Calculated properties

Within PBEsol, barium bismuth selenide (BaBiSe3) (space group P-1) is found to have a volume of 31 Å³ per atom. As measured, BaBiSe3 (P212121) has a volume of 30.14 Å³/atom (diffraction).